Computed values

BiVO4 in P21/m
functional: r²SCAN
shear modulus: 27 GPa
Young's modulus: 65 GPa

trigonal Na₁₃Ca₂U₂P₃ in P3̄m1
functional: r²SCAN
density: 2.22 g/cm³
energy above competing phases: 38 meV/atom
cohesive energy: 2.37 eV/atom
states at Fermi level: 0.45 per eV per atom

zircon-type HfSiO₄
functional: mBJ
calculated excess of the least direct gap over the band gap in mBJ: 0.31 eV

tetragonal K₂OsBr₆ in I4/mmm
functional: r2SCAN+rVV10
formation energy: -1.04 eV/atom

monoclinic AlBO₃ in C2/c
functional: r²SCAN
shear modulus: 191 GPa
Young's modulus: 461 GPa

orthorhombic Ba₃BiMn₃N₃ in Fmmm
functional: r²SCAN
calculated least direct gap: 0.33 eV

tetragonal Ag₂TcI₂Cl₄ in I4/mmm
functional: r2SCAN+rVV10
net magnetic moment: 0.34 μB/atom

LiMgN in F-43m
functional: HSE
calculated band gap: 3.54 eV
lab value: LiMgN (alloy, Fm-3m): band gap = 3.2 eV (photoacoustic spectroscopy)